- B1 CdTe: AM05 average volume per atom 27.3 Å^3/atom [experimental value: CdTe (F-43m): volume = 34.01 Å³/atom (diffraction)]
- GeO<sub>2</sub> (space group C222<sub>1</sub>, orthorhombic), (001) plane strained biaxially by +1%: DFT (PBEsol) calculated direct band gap 3.432 eV [experimental value: unstrained GeO2 (rutile, P42/mnm): band gap = 4.6 eV]
- WMoSi<sub>4</sub> (space group P2, monoclinic), (010) plane strained biaxially by +0.8%: DFT (PBEsol) first-shell Si bond distance (max.) 2.688 Å, strain perpendicular to the (010) plane -0.394 %
- Mg<sub>4</sub>SnSiO<sub>8</sub> (space group F-43m, cubic): DFT (PBEsol) a-axis lattice constant 8.355 Å, crystallographic density D<sub>x</sub> 4.236 g cm⁻³, average nearest-neighbor distance ⟨d<sub>NN</sub>⟩ 1.873 Å, minimum first-shell distance around Si 1.698 Å, first-shell Si bond distance (max.) 1.698 Å
- Cs<sub>2</sub>NiF<sub>4</sub> (space group I4/mmm, tetragonal): r2SCAN meta-GGA largest single-site spin moment (m<sub>max</sub>) 1.740 Bohr magnetons
- ScNbH<sub>2</sub> (space group Pmmm, orthorhombic), under uniaxial strain of +2.4% in the [100] direction: MACE-MPA-0 (machine-learned potential) lowest optical-branch frequency at the BZ center (negative for an imaginary mode) 114.3 1/cm
- CaMgNH (space group I-4m2, tetragonal): r2SCAN meta-GGA average volume per atom 13.3 Å^3/atom
- SbIn<sub>2</sub>Bi<sub>3</sub> (space group P-6m2, hexagonal), (10-10) plane strained biaxially by +1.5%: DFT (PBE) (remark: doubtful) E<sub>strain</sub> 1.287 meV atom⁻¹